(101)-oriented tetragonal Ta4Rh5In surface (space group P4/mmm), 8.5 Å film; MS0; work function: 4.1 eV
monoclinic Co2AgCu2Al5 (space group Cm); PET-OMat-S (machine-learned potential); Hill shear modulus: 54.34 GPa; Young's modulus (Voigt–Reuss–Hill average): 141.8 GPa; Poisson's ratio νH in the Hill approximation: 0.305; longitudinal sound velocity vl (polycrystalline): 5.795 km s⁻¹; shear sound speed (polycrystalline): 3.072 km s⁻¹; Debye temperature from elastic constants: 423.5 K
rhombohedral RbPt2S3 (space group R-3m), substitutional Ag impurity at the Pt site (6-fold site), 1 in 8; HSE (remark: doubtful: it includes the strain energy of another functional's geometry); substitution energy: 3.3 eV
monoclinic W2Mo3S9Se (space group Cm), 2D form, 2 layers; r²SCAN+D3(BJ); CBM effective mass: 0.41 mₑ
Nb5In2 (space group C2/m), (100) surface, 9.9 Å film; r²SCAN; density of states within about 0.2 eV of the Fermi energy: 0.765 states/eV per atom
rhombohedral AgNiTe2 (space group R-3m); HSE; density of states within about 0.4 eV of the Fermi energy: 0.443 states/eV per atom
tetragonal nickel germanide (space group P4/nmm), substitutional Cu impurity at the Ni site, 1 in 16; GGA-PBEsol; density of states within about 0.4 eV of the Fermi energy: 0.377 states/eV per atom
tetragonal Rb2HgC4N4 (space group I41/amd), neutral interstitial O atom, 44-atom cell; HSE; largest host-atom relaxation distance: 0.178 angstrom
(100)-oriented monoclinic W2Co3Pt4 surface (space group C2/m), 12.1 Å film; HSE; calculated energy band gap: 0.0 eV
FeN2 (space group Pnnm), (010) surface, 11.4 Å film; TM; density of states within about 0.2 eV of the Fermi energy: 0.502 states/eV per atom
cubic V2MoFe (space group Fm-3m), substitutional Ru impurity at the Fe site, 1 in 8; optB86b-vdW; density of states within about 0.4 eV of the Fermi energy: 0.824 states/eV per atom
Sr2SeBr2 (space group R-3m), sheet, 2 layers; HLE17; electron affinity: 3.8 eV
Y2C, (001) film, about 8 Å thick, with Lu for the outermost Y; MS0; work function: 2.8 eV
(110)-oriented monoclinic La2AuP2O surface (space group C2/m), 11.9 Å film; GGA-PBEsol; ionisation energy: 2.9 eV
thortveitite-type calcium pyroarsenate (space group C2/m), substitutional H impurity at the O site (site 1 of 3), 1 in 21; rMS-RPBEl; total spin moment ms of the cell: 1 Bohr magnetons; largest on-site spin moment: 0.154 Bohr magnetons
monoclinic YGaI4 (space group C2/m), neutral interstitial O atom, 36-atom cell, from the pure elements; rVV10; defect formation energy: -1.4 eV
NbTe5 (space group Cmcm), sheet, 1 layer; r²SCAN+D3(BJ); density of states within about 0.2 eV of the Fermi energy: 0.385 states/eV per atom
(0001)-oriented trigonal Cr2Mn surface (space group P-3m1), 12.2 Å film; MACE-MPA-0 (machine-learned potential); γ_surf: 3.4 J m-2
BaInTeO6 (space group P312), neutral Ba interstitial, 27-atom cell, from the pure elements; r²SCAN; defect formation energy: -7.5 eV
CoCu (space group R-3m), (10-11) surface, 4.3 Å film; PET-OMat-S (machine-learned potential); γ_surf: 1.9 J m-2
trigonal Ge2BiInTe5 (space group P3m1), neutral antisite Ge on the In sublattice, 36-atom cell; r²SCAN+rVV10; density of states within about 0.4 eV of the Fermi energy: 0.210 states/eV per atom
rhombohedral FrOsF6 (space group R-3); GGA-PBEsol; largest on-site spin moment: 1.587 Bohr magnetons
Sc3Pt2 (space group P-3m1); SevenNet-l3i5 (machine-learned potential); lowest optical phonon frequency at Γ (imaginary shown as negative): 51.20 cm-1
Ti2VGe2 (space group P4/mbm), (101) surface, 9.3 Å film; rev-vdW-DF2; density of states within about 0.2 eV of the Fermi energy: 0.773 states/eV per atom
trigonal Au4In3Sb3 (space group P3m1); r²SCAN; B0: 80 GPa
ZnSnPSb (space group I212121), O substituting for P, 1 in 8; r²SCAN; calculated energy separation between the highest filled and lowest empty states: 0.000 eV
trigonal HfSnSSe3 (space group P3m1), substitutional Cl impurity at the S site (next to 3 Sn), 1 in 6; r²SCAN+D3(BJ); lattice parameter a: 3.764 angstrom; c lattice constant: 24.64 angstrom; avg. dopant–NN distance (3 neighbors): 2.788 angstrom; change in average atomic volume: 0.819 %
orthorhombic Hf4BN2 (space group Cmcm), substitutional O impurity at the N site, 1 in 12; GGA-PBEsol; substitution energy: -1.2 eV
rhombohedral GaAlSe3 (space group R3c), neutral Ga vacancy, 30-atom cell, from the pure elements; r²SCAN (remark: doubtful); defect formation energy: 3.7 eV
orthorhombic SrIr2B2 (space group Fddd), neutral Ir vacancy, 30-atom cell, from the pure elements; optB86b-vdW (remark: doubtful: it includes the strain energy of another functional's geometry); defect formation energy: 3.0 eV
orthorhombic BeGeN2 (space group Pna21); DFT-LDA; calculated smallest valence-to-conduction band gap at the same k-point: 3.755 eV; vs lab value: BeGeN2 (Pmc21): band gap 4.9 eV (powder, diffuse reflectance)
tetragonal Nb2FeB2 (space group P4/mbm); SCAN+rVV10; density of states within about 0.4 eV of the Fermi energy: 0.372 states/eV per atom; near-EF spin polarization: 16.62 %; largest on-site spin moment: 2.081 Bohr magnetons